Computed values

With HSE06 hybrid DFT, we obtain for ZnV4O11 [C2/m] a theoretical band gap of 3.12 eV.
With r2SCAN meta-GGA, we obtain for Na2BiSbSe4 [C2] an electronic permittivity of 10.14, a lowest optical vibration at Γ of 44 cm⁻¹, a highest vibration at Γ, with the longitudinal shift of 207 cm⁻¹ and a mean frequency of the polar vibrations of 61 cm⁻¹.
Calculations on radium sulfide (RaS) [Fm-3m] with r2SCAN meta-GGA yield a net magnetic moment of 0.00 μB per atom.
With r2SCAN meta-GGA, we obtain for PtAlO4 [I41md] a density of 8.03 g/cm³, a cohesive energy of 5.12 eV/atom and a states at Fermi level of 0.127 per eV per atom.
With r2SCAN meta-GGA, we obtain for K3Na3MgMn12Ga4As12Te4(0001) [P-3m1] a surface energy of 0.32 J/m².
With r2SCAN+rVV10, we obtain for Bi3SiS6 [Cmc21] a net magnetic moment of 0.00 μB per atom.
With r2SCAN meta-GGA, we obtain for NaLiYScSeS3(01-18) [R3m] a surface energy of 0.49 J/m².
Calculations on Mo4Ga3Al17 [P321] with phonons alone in PBEsol, at 300 K yield a mean free path of electrons at 300 K of 18.7 nm.
With Boltzmann equation in r2SCAN+U, we obtain for CaCo3O(PO4)3 [P21/m] a share of the lattice thermal conductivity that is tunnelling between modes at 300 K by the Boltzmann equation in r2SCAN+U of 30.62 % and a mean width of the phonons, as a share of their frequency, at 300 K by the Boltzmann equation in r2SCAN+U of 3.61 %.
Experiment gives LaAlO3 (R-3c) a volume of 10.85 Å³/atom (diffraction). With r2SCANh, we obtain for rhombohedral LaAlO3 [R-3c] a volume of 10.8 Å³ per atom.
Calculations on Ag6SiO4(SO4) [I41/amd] with r2SCAN+rVV10 yield a formation energy of -1.10 eV per atom.
Calculations on TiSn4S6(2 0 -1) [Cc] with r2SCAN+rVV10 (remark: perhaps lowered by a distortion) yield a surface energy of 0.28 J/m².